First-principles data

compound	symmetry	system	lab value	theory	result
Ra2WMoO6	I4/mmm	-	-	r2SCAN+U	mass density 9.64 g/cm^3; energy relative to competing phases 12 meV atom⁻¹
KSbSe2	C2/c	-	-	r2SCAN+rVV10	ΔE for Se(s) release 0.60 eV per atom; first-step mass loss due to Se release 24.8 %
Ca3Au4Ga4	Immm	-	-	r²SCAN	mass density 8.68 g/cm^3; energy relative to competing phases 81 meV atom⁻¹; cohesive energy (E_coh) 3.46 eV per atom; electronic DOS g(EF) 0.46 per eV per atom
Ti6Ru9Sn4	I-4	-	-	r²SCAN	ΔHf -0.6 eV per atom
epsilon-Co	P4_132	-	Co (Fm-3m): volume 11.17 Å³/atom (diffraction)	r²SCAN	cell volume per atom 11 Å³ per atom
TlPaOS2	P4/nmm	-	-	r2SCAN+rVV10	calculated band gap 0.0 eV
Mg2ScO2(BO3)	Cm	-	-	r²SCAN	mass density 3.38 g/cm^3; energy relative to competing phases 28 meV atom⁻¹; cohesive energy (E_coh) 6.23 eV per atom
MnTiO4	P2/c	-	-	r2SCAN+U	mass density 4.75 g/cm^3; energy relative to competing phases 28 meV atom⁻¹
RuI3	Pmmn	nonmagnetic calculation	RuI3 (hexagonal, P63/mcm): density 6 g/cm³ (298 K)	r2SCAN+rVV10	mass density 6.05 g/cm^3; cohesive energy (E_coh) 2.90 eV per atom
Sr2CrOsO6	R-3	-	-	r2SCAN with spin-orbit coupling in second variation	r2SCAN m_orb at the site with the largest local moment -0.023 μ_B
CoAsTe	Pmn2_1	-	-	r²SCAN	cell volume per atom 18 Å³ per atom
KLi2AlF6	P312	-	-	r²SCAN	ΔHf -3.5 eV per atom
Ac2SeS2	P-3m1	-	-	r2SCAN+D4	cell volume per atom 30 Å³ per atom
ClF3	Imm2	-	-	r2SCAN+rVV10	crystal lattice energy 36.4 kJ mol⁻¹; E_latt (no dispersion correction) 17.4 kJ mol⁻¹
cubic Laves phase ThOs2	-	-	-	r²SCAN	bulk modulus B0 224 GPa
Ta2MoReSe2	P4mm	-	-	GGA-PBE	cell volume per atom 19 Å³ per atom
RhTeI	P3m1	-	-	rev-vdW-DF2	mass density 7.24 g/cm^3; energy relative to competing phases 25 meV atom⁻¹
K4V2O7	C2/m	-	-	r2SCAN+U	magnetic moment per atom 0.0 μB/atom
Y3RhTe4	Amm2	-	-	HSE	calculated Eg^dir 0.78 eV
Rb2Ti2O5	R32	-	-	G0W0 with the Bethe-Salpeter equation (from r2SCAN)	lowest zero-momentum exciton energy EX (G0W0/BSE) 4.78 eV
ZrGa3	P6_3/mmc	-	-	r²SCAN	mass density 7.14 g/cm^3; cohesive energy (E_coh) 3.96 eV per atom; electronic DOS g(EF) 0.34 per eV per atom
NaMgSb	P4/nmm	-	-	an optimally tuned hybrid (PBE-based, with a spin-orbit correction)	calculated smallest vertical gap minus fundamental gap at the optimally tuned hybrid level 0.13 eV
Li5CSe2	C2/m	-	-	r²SCAN	calculated band gap 3.0 eV
GdRu2Si2	I4/mmm	-	-	r²SCAN	bulk modulus B0 155 GPa
Co3Ni3Pt2	R-3m	-	-	r²SCAN	magnetic moment per atom 1.1 μB/atom
La2ZnSb4	P-4m2	-	-	r2SCAN+rVV10	mass density 6.93 g/cm^3; energy relative to competing phases -45 meV atom⁻¹; cohesive energy (E_coh) 3.99 eV per atom; electronic DOS g(EF) 0.37 per eV per atom
Bi2CoFeO6	Pmc21	-	-	r2SCAN+U	ΔHf -1.4 eV per atom
Na2PtTe2	Cmc2_1	-	-	r²SCAN	cell volume per atom 27 Å³ per atom
LuZrNi2	Amm2	-	-	r²SCAN	mass density 9.19 g/cm^3; cohesive energy (E_coh) 5.26 eV per atom; electronic DOS g(EF) 0.61 per eV per atom
VFeCoSi	F-43m	-	-	r²SCAN	ΔHf -0.4 eV per atom
WMo2Br12	P-31m	-	-	r2SCAN+rVV10	maximum spin polarization of the current over all directions 0.0 %; maximal altermagnetic spin-splitting energy 0.00 eV; mean altermagnetic spin-splitting energy ⟨ΔE⟩ 0.000 eV
Fe4HfN5	I-4	-	-	r²SCAN	cell volume per atom 12 Å³ per atom